GFN1-xTB (tight binding) gives Sn₂Si₃Ge₅ (C2, #5) a volume per atom of 24.7 Å³/atom.
PET-MAD-S 1.6 (machine-learned potential) predicts that In3Al2P3As2 (Cm) has a volume per atom of 24.5 Å³/atom.
PET-OMat-S (machine-learned potential) gives Na12Zn2SeS7 (P3m1) a volume per atom of 22.3 Å³/atom.
r2SCAN gives hcp Cd a volume per atom of 21.9 Å³/atom. When it is measured, the volume is 21.59 Å³/atom (diffraction).
PBEsol gives WZnSrBaO₆ (F4̄3m, #216) a volume per atom of 12.8 Å³/atom.
PET-OMAD-S (machine-learned potential) predicts that GaInAsSb (Pmm2, #25) has a volume per atom of 28.3 Å³/atom.
MACE-MPA-0 (machine-learned potential) predicts that Na2ZnSiO4 (Pc) has a volume per atom of 13.1 Å³/atom. As measured, Na2ZnSiO4 (Pc) has a volume of 12.51 Å³/atom (diffraction).
CHGNet 0.3.0 (machine-learned potential) gives Na2CoSnO4 (C2/m) a volume per atom of 11.8 Å³/atom.
MACE-MPA-0 (machine-learned potential) gives HfZrC₂ (hafnium zirconium carbide) (P4/mmm, #123) a volume per atom of 12.9 Å³/atom.
LDA gives Bi4Se3Te3 (P2/m) a volume per atom of 30.7 Å³/atom.
r2SCAN gives In₅NP₃As (Imm2, #44) a volume per atom of 23.8 Å³/atom.
r2SCAN gives cubic double perovskite MoCaBa₂O₆ a volume per atom of 14.8 Å³/atom. In experiments on MoCaBa2O6 (Fm-3m), the volume is 14.71 Å³/atom (diffraction).
PBE predicts that Mn₃Fe₂RuAs₃ (manganese iron ruthenium arsenide) (Amm2, #38) has a volume per atom of 13.7 Å³/atom.
r2SCAN gives Cd3S2Se (Imm2) a volume per atom of 26.6 Å³/atom.
RPBE gives rock salt LiH a volume per atom of 8.5 Å³/atom. Measurements on it find a volume of 8.16 Å³/atom (diffraction).
LDA predicts that rock-salt SrSe (Fm-3m) has a volume per atom of 28.7 Å³/atom. In the lab, SrSe (Fm-3m) shows a volume of 30.23 Å³/atom (diffraction).
PBE+D3(BJ) predicts that 2H-SnS₂ (P3̄m1, #164) has a volume per atom of 22.6 Å³/atom.
PET-MAD-S 1.6 (machine-learned potential) gives SnSiGe₂ (P4̄m2, #115) a volume per atom of 24.9 Å³/atom.
Stillinger-Weber (force field) predicts that sphalerite (ZnS) has a volume per atom of 19.7 Å³/atom. In the lab, it shows a volume of 19.09 Å³/atom (diffraction).
SevenNet-l3i5 (machine-learned potential) gives IrCo6 (R-3) a volume per atom of 11.3 Å³/atom.
PBE gives D019 SnTi₃ (P6₃/mmc, #194) a volume per atom of 18.0 Å³/atom.
PBEsol predicts that Sr3CdF8 (Pm-3m) has a volume per atom of 15.2 Å³/atom.
PET-MAD-S 1.6 (machine-learned potential) predicts that ZrMoN2 (P-6m2) has a volume per atom of 10.8 Å³/atom.
PET-OMAD-S (machine-learned potential) predicts that M'-type TaYO₄ has a volume per atom of 12.1 Å³/atom. As measured, it has a volume of 12.21 Å³/atom (diffraction).